Relaxed structures from a DFT study of Ta on Al's site in LaAlO3 (R-3c)

They can include metastable forms and reference structures, such as a clean host or a free molecule. Learned potentials proposed many of the starting structures, and made any amorphous part.

A periodic cell (Al15La16O48Ta, charge -2), relaxed in HSE06:
80
Lattice="-5.3688 3.0997 8.7405 -5.3688 -3.0997 -8.7405 0 -6.1993 8.7405" pbc="T T T"
La -5.392 -3.143 -5.71
O -5.206 -4.584 -3.413
O -6.697 -2.334 -3.315
O -3.998 -2.166 -3.165
Al -5.351 -3.11 -2.249
O -6.715 -4.026 -1.245
La -5.394 -6.163 -1.087
O -4.029 -3.886 -1.117
La -7.973 -1.616 -1.102
La -2.74 -1.5 -1.075
O -5.482 -1.642 -1.017
O -5.182 -7.48 0.918
O -2.525 -2.994 0.926
O -7.832 -3.076 1.005
O -9.141 -0.869 0.981
O -6.713 -5.416 1.06
La -5.355 -3.094 1.075
O -4.11 -0.812 1.099
O -1.627 -0.523 1.149
O -4.018 -5.171 1.24
O -6.64 -0.632 1.22
Al -5.367 -6.154 2.183
Al -7.984 -1.585 2.185
Al -2.748 -1.557 2.176
O -6.729 -7.15 3.112
O -9.379 -2.502 3.149
O -4.024 -2.539 3.137
O -1.346 -2.299 3.246
O -4.028 -6.952 3.271
La -8.071 -4.676 3.275
La -2.66 -4.668 3.277
O -6.696 -2.313 3.3
La -5.379 0.037 3.288
O -5.564 -4.737 3.398
O -8.183 -0.083 3.365
O -2.901 -0.094 3.412
Al -5.369 -3.1 4.36
O -7.838 -6.105 5.308
O -5.174 -1.463 5.322
La -5.36 -6.239 5.432
O -2.551 -6.116 5.36
O -4.042 -3.888 5.419
La -8.078 -1.532 5.442
La -2.666 -1.52 5.445
O -9.391 -3.9 5.474
O -6.707 0.756 5.454
O -6.713 -3.661 5.585
O -1.358 -3.695 5.57
O -4.008 0.951 5.609
Al -7.99 -4.644 6.545
Al -2.752 -4.613 6.536
Al -5.369 -0.047 6.539
O -4.098 -5.567 7.5
O -6.72 -1.031 7.48
O -9.114 -5.678 7.568
O -6.629 -5.388 7.624
La -5.381 -3.106 7.646
O -1.595 -5.321 7.743
O -2.907 -3.123 7.713
O -4.023 -0.787 7.659
O -8.214 -3.207 7.795
O -5.548 1.273 7.81
Al -5.369 -6.2 8.731
Al -8.053 -1.55 8.73
Al -2.684 -1.55 8.73
O -5.254 -4.557 9.738
La -7.992 -4.697 9.797
La -2.762 -4.585 9.822
O -6.708 -2.314 9.837
La -5.344 -0.041 9.811
O -4.02 -2.176 9.966
Al -5.386 -3.09 10.969
O -6.737 -4.032 11.889
O -4.04 -3.866 12.037
O -5.531 -1.615 12.134
Al -2.683 -4.65 13.101
Al -8.052 -4.649 13.102
Al -5.368 0.001 13.1
La -5.344 -3.056 14.422
Ta -5.372 -3.102 17.469

A periodic cell (Al15La16O48Ta, charge +1, net moment 1 μB), relaxed in HSE06 with forces of up to 0.17 eV/Å left:
80
Lattice="-5.3688 3.0997 8.7405 -5.3688 -3.0997 -8.7405 0 -6.1993 8.7405" pbc="T T T"
La -5.376 -3.099 -5.446
Al -2.687 -1.554 -4.371
O -5.214 -4.638 -3.303
O -6.778 -2.451 -3.289
O -4.099 -2.19 -3.274
Al -5.37 -3.103 -2.21
La -5.356 -6.091 -1.109
O -6.657 -3.995 -1.126
O -3.973 -3.778 -1.109
La -7.965 -1.623 -1.106
O -5.498 -1.568 -1.095
La -2.792 -1.598 -1.111
Al -2.687 -4.653 -0.001
Al -5.371 -0.004 -0.001
O -6.774 -5.592 1.045
O -2.496 -3.062 1.032
O -5.088 -7.646 1.077
O -4.087 -5.211 1.145
O -7.834 -3.139 1.117
La -5.369 -3.103 1.12
O -9.447 -1.064 1.08
O -4.166 -0.928 1.131
O -6.821 -0.626 1.062
O -1.558 -0.57 1.108
Al -5.361 -6.169 2.195
Al -8.032 -1.58 2.195
Al -2.72 -1.562 2.195
O -6.641 -7.16 3.221
O -1.238 -2.18 3.234
O -8.258 0.004 3.244
O -3.951 -6.799 3.318
La -8.06 -4.658 3.289
O -5.593 -4.656 3.291
La -2.682 -4.654 3.295
O -9.287 -2.506 3.297
O -3.934 -2.526 3.266
O -6.607 -2.152 3.283
La -5.369 0.001 3.291
O -2.892 -0.036 3.33
Al -5.37 -3.104 4.37
Al -0.002 -3.104 4.369
Al -2.687 1.546 4.37
O -7.849 -6.172 5.409
La -5.372 -6.209 5.449
O -1.454 -3.702 5.442
O -5.15 -1.551 5.448
La -2.684 -1.553 5.448
La -8.061 -1.549 5.445
O -6.79 0.592 5.421
O -2.483 -6.211 5.495
O -4.135 -4.056 5.457
O -9.504 -4.027 5.505
O -6.808 -3.681 5.473
O -4.101 0.952 5.518
Al -8.022 -4.646 6.544
Al -2.71 -4.628 6.545
Al -5.381 -0.039 6.545
O -9.185 -5.637 7.63
O -6.575 -5.278 7.608
La -5.371 -3.104 7.62
O -2.907 -3.068 7.622
O -6.654 -0.997 7.594
O -3.92 -5.582 7.678
O -1.296 -5.145 7.659
O -8.245 -3.146 7.707
O -3.967 -0.614 7.693
O -5.656 1.438 7.662
Al -2.687 -1.554 8.74
Ta -5.369 3.095 8.74
La -7.952 -4.612 9.848
O -5.245 -4.64 9.835
La -2.779 -4.581 9.847
O -6.77 -2.43 9.849
La -5.384 -0.118 9.849
O -4.085 -2.212 9.865
Al -5.372 -3.104 10.949
O -6.644 -4.017 12.013
O -3.966 -3.758 12.029
O -5.53 -1.57 12.042
La -5.364 -3.108 14.186

A periodic cell (Al15La16O48Ta, charge +2), relaxed in DD-RSH-CAM:
80
Lattice="-5.3688 3.0997 8.7405 -5.3688 -3.0997 -8.7405 0 -6.1993 8.7405" pbc="T T T"
La -5.367 -3.095 -5.346
Al -2.685 -1.55 -4.369
O -5.217 -4.639 -3.281
O -6.777 -2.449 -3.274
O -4.099 -2.194 -3.264
Al -5.369 -3.1 -2.186
La -5.353 -6.072 -1.13
O -6.655 -3.982 -1.109
O -3.973 -3.775 -1.098
La -7.952 -1.623 -1.128
O -5.488 -1.563 -1.087
La -2.8 -1.595 -1.127
Al -2.685 -4.65 0.001
Al -5.37 0 0.001
Ta -0.001 0 0.001
O -5.134 -7.711 1.105
O -6.771 -5.58 1.066
O -4.089 -5.256 1.125
O -7.878 -3.113 1.104
La -5.371 -3.103 1.128
O -2.51 -3.062 1.054
O -9.482 -0.984 1.116
O -4.128 -0.906 1.116
O -6.814 -0.636 1.075
O -1.476 -0.579 1.133
Al -5.363 -6.17 2.206
Al -8.032 -1.571 2.207
Al -2.714 -1.558 2.208
O -6.637 -7.142 3.242
O -3.952 -6.821 3.304
O -5.555 -4.651 3.292
La -8.038 -4.634 3.292
La -2.701 -4.643 3.292
O -9.305 -2.481 3.293
O -3.948 -2.494 3.272
O -6.618 -2.176 3.283
O -1.248 -2.177 3.256
O -8.236 0.001 3.263
La -5.363 -0.016 3.292
O -2.868 -0.02 3.316
Al -5.37 -3.1 4.371
Al -0.001 -3.1 4.371
Al -2.685 1.55 4.371
O -7.871 -6.18 5.426
O -1.435 -3.719 5.45
O -6.787 0.622 5.439
La -5.376 -6.183 5.451
O -2.504 -6.201 5.479
O -9.491 -4.022 5.487
O -4.121 -4.024 5.459
O -6.791 -3.706 5.471
La -8.037 -1.556 5.45
La -2.701 -1.566 5.452
O -5.184 -1.548 5.451
O -4.102 0.943 5.501
Al -8.025 -4.642 6.535
Al -2.708 -4.629 6.536
Al -5.377 -0.03 6.536
O -9.263 -5.621 7.61
O -6.611 -5.294 7.627
O -1.257 -5.216 7.625
La -5.369 -3.098 7.614
O -2.862 -3.087 7.638
O -6.651 -0.944 7.617
O -5.604 1.511 7.638
O -3.925 -5.564 7.667
O -8.23 -3.138 7.688
O -3.969 -0.619 7.678
Al -2.685 -1.55 8.741
O -5.251 -4.637 9.83
O -6.766 -2.425 9.84
La -7.939 -4.604 9.87
La -2.786 -4.578 9.869
O -4.084 -2.218 9.851
La -5.388 -0.129 9.873
Al -5.37 -3.1 10.928
O -6.641 -4.006 12.006
O -3.961 -3.751 12.016
O -5.522 -1.561 12.023
La -5.372 -3.104 14.087

A periodic cell (Al15La16O48Ta, net moment 2 μB), relaxed in DD-RSH-CAM:
80
Lattice="-5.3688 3.0997 8.7405 -5.3688 -3.0997 -8.7405 0 -6.1993 8.7405" pbc="T T T"
La -5.391 -3.081 -5.469
Al -2.685 -1.55 -4.369
O -5.207 -4.652 -3.265
O -6.766 -2.464 -3.302
O -4.084 -2.204 -3.279
Al -5.354 -3.091 -2.2
La -5.367 -6.099 -1.091
O -6.645 -3.968 -1.105
O -3.956 -3.733 -1.087
La -7.986 -1.615 -1.098
La -2.718 -1.554 -1.08
O -5.504 -1.536 -1.123
Al -2.685 -4.65 0.001
Al -5.37 0 0.001
Ta -0.001 0 0.001
O -6.789 -5.593 1.04
O -4.088 -5.214 1.135
La -5.369 -3.101 1.111
O -2.487 -3.082 1.071
O -9.424 -1.178 1.06
O -4.165 -0.947 1.119
O -6.816 -0.649 1.05
O -5.111 -7.617 1.164
O -7.818 -3.177 1.16
O -1.557 -0.585 1.157
Al -5.365 -6.151 2.206
Al -8.038 -1.588 2.192
Al -2.716 -1.554 2.207
O -8.281 0.034 3.198
O -6.652 -7.117 3.253
La -8.063 -4.655 3.29
O -5.594 -4.621 3.261
La -2.669 -4.644 3.293
O -9.281 -2.49 3.327
O -3.933 -2.5 3.282
O -1.238 -2.158 3.265
O -6.609 -2.118 3.303
La -5.37 0.02 3.282
O -2.895 -0.01 3.315
O -3.952 -6.749 3.367
Al -5.37 -3.1 4.371
Al -0.001 -3.1 4.371
Al -2.685 1.55 4.371
O -7.844 -6.189 5.428
O -4.131 -4.081 5.44
O -1.458 -3.711 5.415
O -6.787 0.548 5.375
La -5.368 -6.219 5.462
O -2.458 -6.234 5.544
O -9.501 -4.042 5.477
O -6.807 -3.699 5.461
La -8.071 -1.556 5.45
O -5.145 -1.58 5.482
La -2.674 -1.546 5.453
O -4.086 0.916 5.489
Al -8.023 -4.646 6.536
Al -2.702 -4.612 6.55
Al -5.374 -0.049 6.536
O -9.182 -5.615 7.585
O -6.574 -5.253 7.624
La -5.371 -3.099 7.633
O -2.922 -3.023 7.582
O -6.652 -0.985 7.607
O -5.628 1.417 7.578
O -3.923 -5.551 7.692
O -1.315 -5.022 7.682
O -8.253 -3.118 7.671
O -3.95 -0.607 7.703
Al -2.685 -1.55 8.741
La -8.023 -4.645 9.821
La -2.752 -4.584 9.838
O -6.784 -2.467 9.831
O -4.095 -2.231 9.848
La -5.373 -0.102 9.832
O -5.236 -4.665 9.867
Al -5.385 -3.109 10.943
O -6.656 -3.996 12.02
O -3.972 -3.736 12.044
O -5.531 -1.547 12.007
La -5.347 -3.119 14.211

A periodic cell (Al15La16O48Ta, charge -1, net moment 3 μB), relaxed in DD-RSH-CAM with forces of up to 0.17 eV/Å left:
80
Lattice="-5.3688 3.0997 8.7405 -5.3688 -3.0997 -8.7405 0 -6.1993 8.7405" pbc="T T T"
La -5.377 -3.081 -5.431
Al -2.685 -1.55 -4.369
O -6.733 -2.502 -3.353
O -4.05 -2.318 -3.298
O -5.227 -4.73 -3.16
Al -5.362 -3.102 -2.177
O -5.497 -1.48 -1.204
La -5.376 -6.182 -1.106
O -6.669 -3.906 -1.065
La -8.05 -1.535 -1.098
La -2.681 -1.537 -1.068
O -3.994 -3.699 -1.003
Al -2.685 -4.65 0.001
Al -5.37 0 0.001
Ta -0.001 -0.001 0.001
O -6.744 -5.661 0.972
O -9.305 -1.17 1.011
O -4.057 -5.412 1.064
La -5.368 -3.113 1.073
O -4.143 -0.98 1.056
O -6.747 -0.745 1.053
O -1.59 -0.731 1.119
O -2.567 -3.195 1.221
O -7.824 -3.256 1.264
O -5.153 -7.785 1.43
Al -5.363 -6.173 2.225
Al -8.015 -1.584 2.203
Al -2.734 -1.562 2.219
O -5.536 -4.54 3.133
O -8.237 0.106 3.122
O -2.851 0.075 3.209
O -6.693 -6.97 3.331
La -8.057 -4.673 3.287
La -2.675 -4.645 3.286
O -9.331 -2.371 3.34
O -3.982 -2.36 3.34
La -5.364 0.023 3.26
O -6.654 -2.098 3.382
O -1.295 -2.135 3.359
O -3.988 -6.709 3.462
Al -5.37 -3.1 4.371
Al -0.001 -3.1 4.371
Al -2.686 1.55 4.371
O -6.751 0.508 5.279
O -9.444 -4.064 5.383
O -4.086 -4.101 5.361
O -6.757 -3.84 5.402
O -1.408 -3.829 5.403
O -4.046 0.769 5.412
O -7.887 -6.276 5.534
La -5.372 -6.221 5.483
La -8.065 -1.554 5.457
La -2.683 -1.528 5.455
O -2.501 -6.306 5.621
O -5.203 -1.66 5.609
Al -8.005 -4.638 6.523
Al -2.725 -4.616 6.539
Al -5.376 -0.027 6.517
O -5.587 1.585 7.312
O -8.171 -3.005 7.522
O -2.915 -2.944 7.478
O -9.15 -5.468 7.624
O -3.992 -5.455 7.689
O -6.597 -5.22 7.686
O -1.434 -5.031 7.73
La -5.371 -3.087 7.67
O -6.682 -0.788 7.679
O -3.995 -0.54 7.77
Al -2.685 -1.55 8.742
O -6.745 -2.501 9.746
La -8.059 -4.663 9.81
La -2.692 -4.664 9.841
O -4.071 -2.294 9.807
La -5.362 -0.017 9.848
O -5.243 -4.72 9.946
Al -5.377 -3.098 10.92
O -5.513 -1.47 11.902
O -6.69 -3.881 12.04
O -4.007 -3.698 12.096
La -5.361 -3.119 14.173

A periodic cell (Al15La16O48Ta, charge -2), relaxed in DD-RSH-CAM with forces of up to 0.15 eV/Å left:
80
Lattice="-5.3688 3.0997 8.7405 -5.3688 -3.0997 -8.7405 0 -6.1993 8.7405" pbc="T T T"
La -5.396 -3.144 -5.693
O -5.212 -4.588 -3.409
O -6.696 -2.334 -3.315
O -3.996 -2.174 -3.17
Al -5.351 -3.109 -2.25
O -6.717 -4.02 -1.245
La -5.389 -6.148 -1.093
O -4.028 -3.887 -1.119
La -7.972 -1.608 -1.102
La -2.741 -1.5 -1.078
O -5.474 -1.643 -1.019
O -5.195 -7.474 0.908
O -2.538 -2.997 0.928
O -7.841 -3.076 1.002
O -9.133 -0.866 0.976
O -6.713 -5.408 1.061
La -5.36 -3.099 1.077
O -4.107 -0.807 1.096
O -4.015 -5.181 1.233
O -6.635 -0.641 1.218
O -1.622 -0.537 1.156
Al -5.366 -6.155 2.178
Al -7.985 -1.585 2.18
Al -2.751 -1.555 2.176
O -6.73 -7.145 3.111
O -9.386 -2.492 3.148
O -4.031 -2.526 3.139
O -4.029 -6.959 3.264
La -8.066 -4.67 3.273
La -2.66 -4.661 3.276
O -6.699 -2.32 3.297
O -1.351 -2.302 3.251
La -5.377 0.039 3.288
O -5.548 -4.738 3.397
O -8.17 -0.083 3.365
O -2.895 -0.09 3.412
Al -5.369 -3.1 4.36
O -7.844 -6.108 5.308
O -5.191 -1.463 5.325
La -5.362 -6.241 5.432
O -2.563 -6.115 5.359
O -4.039 -3.88 5.423
La -8.08 -1.537 5.441
La -2.67 -1.526 5.446
O -9.386 -3.897 5.469
O -6.706 0.763 5.461
O -6.706 -3.673 5.584
O -1.351 -3.706 5.57
O -4.007 0.946 5.609
Al -7.988 -4.645 6.546
Al -2.752 -4.614 6.54
Al -5.37 -0.046 6.544
O -4.102 -5.56 7.502
O -6.723 -1.022 7.486
O -9.122 -5.663 7.562
O -6.632 -5.394 7.626
La -5.376 -3.103 7.647
O -1.601 -5.322 7.746
O -2.897 -3.123 7.715
O -4.023 -0.795 7.657
O -8.201 -3.203 7.792
O -5.535 1.266 7.821
Al -5.368 -6.2 8.731
Al -8.053 -1.55 8.731
Al -2.684 -1.55 8.73
O -5.262 -4.557 9.741
La -7.99 -4.696 9.8
La -2.764 -4.592 9.821
O -6.709 -2.314 9.84
La -5.348 -0.058 9.817
O -4.017 -2.182 9.967
Al -5.386 -3.09 10.97
O -6.738 -4.023 11.895
O -4.042 -3.865 12.038
O -5.525 -1.612 12.131
Al -2.683 -4.65 13.101
Al -8.052 -4.65 13.102
Al -5.368 0.001 13.1
La -5.338 -3.055 14.404
Ta -5.373 -3.102 17.469

A periodic cell (Al15La16O48Ta, charge +1, net moment 1 μB), relaxed in DD-RSH-CAM with forces of up to 0.11 eV/Å left:
80
Lattice="-5.3688 3.0997 8.7405 -5.3688 -3.0997 -8.7405 0 -6.1993 8.7405" pbc="T T T"
La -5.376 -3.091 -5.442
Al -2.686 -1.55 -4.372
O -5.221 -4.633 -3.303
O -6.776 -2.443 -3.287
O -4.096 -2.193 -3.275
Al -5.369 -3.099 -2.21
La -5.354 -6.089 -1.109
O -6.656 -3.988 -1.125
O -3.974 -3.778 -1.112
La -7.963 -1.62 -1.109
O -5.492 -1.564 -1.096
La -2.789 -1.591 -1.11
Al -2.685 -4.649 -0.001
Al -5.37 -0.001 -0.001
O -6.772 -5.579 1.049
O -2.505 -3.058 1.032
O -5.093 -7.635 1.073
O -4.086 -5.208 1.142
O -7.845 -3.134 1.113
La -5.371 -3.097 1.126
O -9.441 -1.05 1.086
O -4.164 -0.919 1.13
O -6.816 -0.628 1.061
O -1.556 -0.571 1.111
Al -5.359 -6.165 2.194
Al -8.031 -1.577 2.194
Al -2.72 -1.556 2.195
O -6.642 -7.151 3.221
O -1.241 -2.179 3.235
O -8.248 0.006 3.247
O -3.951 -6.802 3.315
O -5.583 -4.655 3.293
La -8.054 -4.648 3.29
La -2.683 -4.65 3.294
O -9.291 -2.495 3.299
O -3.936 -2.518 3.265
O -6.61 -2.157 3.28
La -5.37 -0.002 3.291
O -2.889 -0.032 3.333
Al -5.37 -3.099 4.369
Al -0.002 -3.1 4.37
Al -2.685 1.55 4.369
O -7.854 -6.166 5.405
La -5.372 -6.204 5.445
O -1.452 -3.704 5.438
La -8.056 -1.551 5.444
La -2.687 -1.55 5.447
O -5.157 -1.544 5.445
O -6.788 0.602 5.423
O -2.493 -6.205 5.49
O -9.499 -4.019 5.502
O -4.132 -4.042 5.459
O -6.803 -3.683 5.474
O -4.1 0.954 5.515
Al -8.021 -4.643 6.543
Al -2.709 -4.623 6.544
Al -5.381 -0.035 6.545
O -9.185 -5.63 7.625
O -6.576 -5.28 7.607
La -5.371 -3.096 7.617
O -2.897 -3.065 7.623
O -6.658 -0.989 7.594
O -3.927 -5.571 7.675
O -1.299 -5.15 7.65
O -8.237 -3.14 7.706
O -3.966 -0.619 7.688
O -5.645 1.437 7.664
Ta -0.002 -6.198 8.74
Al -2.686 -1.55 8.739
La -7.951 -4.608 9.847
O -5.248 -4.636 9.835
La -2.775 -4.58 9.845
La -5.386 -0.113 9.847
O -6.768 -2.421 9.851
O -4.084 -2.212 9.863
Al -5.371 -3.099 10.948
O -6.644 -4.009 12.012
O -3.966 -3.76 12.025
O -5.52 -1.565 12.04
La -5.366 -3.102 14.18
